face-centered cubic copper by DFT (PBE) → lattice constant a 3.637 Å, calculated density 8.775 g/cm^3, mean nearest-neighbor separation 2.572 Å, average distance between Cu and its 12 nearest neighbours 2.572 Å [experiment: a = 3.615 Å (face-centered cubic, 300 K), density = 8960 kg/m³ (at STP)]
Mo$_3$NaS$_3$ (space group P6$_3$/m) by DFT (PBE) → lattice constant a 8.522 Å, lattice parameter c 4.432 Å, calculated density 4.849 g/cm^3, mean nearest-neighbor separation 2.591 Å, minimum atomic pair distance r$_{min}$ 2.489 Å
ordered Al$_{0.25}$In$_{0.75}$Se (space group P1) by r²SCAN+D3(BJ) → lattice constant a 6.030 Å, unit cell dimension b 6.356 Å, lattice parameter c 6.364 Å, calculated density 5.385 g/cm^3, mean nearest-neighbor separation 2.546 Å, mean spacing of neighbouring layers 4.655 Å
germanium(II) telluride (space group Cm), In$_\text{Ge}$, under -1.5% of biaxial strain in the (11-20) plane, 1 in 16 by DFT (PBEsol) → lattice constant a 7.102 Å, unit cell dimension b 4.194 Å, lattice parameter c 4.178 Å, average bond length at the dopant site (6 nearest neighbors) 3.009 Å, ΔV$_{atom}$/V$_{atom}$ 0.367 %
BiGe$_2$Sb$_3$Te$_8$ (space group P1) by DFT (PBEsol) → lattice constant a 4.231 Å, unit cell dimension b 7.301 Å, lattice parameter c 13.50 Å
PtNiSi2 (space group Pmn21) by DFT (PBE) → lattice constant a 3.524 Å, unit cell dimension b 5.402 Å, lattice parameter c 5.836 Å, calculated density 9.267 g/cm^3, mean nearest-neighbor separation 2.366 Å, minimum atomic pair distance r$_{min}$ 2.361 Å
GeN$_4$SnZn$_2$ (space group Pc), C$_\text{N}$ (site 3 of 4), 12.5% C by DFT (PBE) → lattice constant a 5.448 Å, unit cell dimension b 6.687 Å, lattice parameter c 5.692 Å, average bond length at the dopant site (4 nearest neighbors) 2.066 Å, ΔV$_{atom}$/V$_{atom}$ 1.027 %
ordered W$_{0.5}$Mo$_{0.5}$N (space group Pmm2), S$_\text{N}$ (next to 4 Mo and 2 W), 25% S by DFT (PBE) → lattice constant a 2.957 Å, unit cell dimension b 2.971 Å, lattice parameter c 5.187 Å, average bond length at the dopant site (6 nearest neighbors) 2.360 Å, ΔV$_{atom}$/V$_{atom}$ 10.59 %
CdI2-type platinum(IV) selenide, As$_\text{Se}$, 1 in 18 by PBE+D3(BJ) → lattice constant a 3.772 Å, lattice parameter c 4.801 Å, average bond length at the dopant site (3 nearest neighbors) 2.527 Å, ΔV$_{atom}$/V$_{atom}$ -0.460 %
Co$_3$InPbS$_2$ (space group R$\bar{3}$m), Ga$_\text{In}$, 1 in 4 by DFT (PBEsol) → lattice constant a 5.290 Å, lattice parameter c 13.33 Å, average bond length at the dopant site (6 nearest neighbors) 2.604 Å, ΔV$_{atom}$/V$_{atom}$ -1.226 %
AlB$_4$Zr (space group Pmmm), Cd$_\text{Al}$, under +1% of biaxial strain in the (001) plane ({10-10} on the underlying hexagonal axes), 25% Cd by DFT (PBE) → lattice constant a 3.143 Å, unit cell dimension b 3.458 Å, lattice parameter c 5.344 Å, average bond length at the dopant site (12 nearest neighbors) 2.553 Å, ΔV$_{atom}$/V$_{atom}$ 0.849 %
Al$_4$As$_2$InP$_3$ (space group Cm) by DFT (PBE) → lattice constant a 6.960 Å, unit cell dimension b 4.019 Å, lattice parameter c 16.58 Å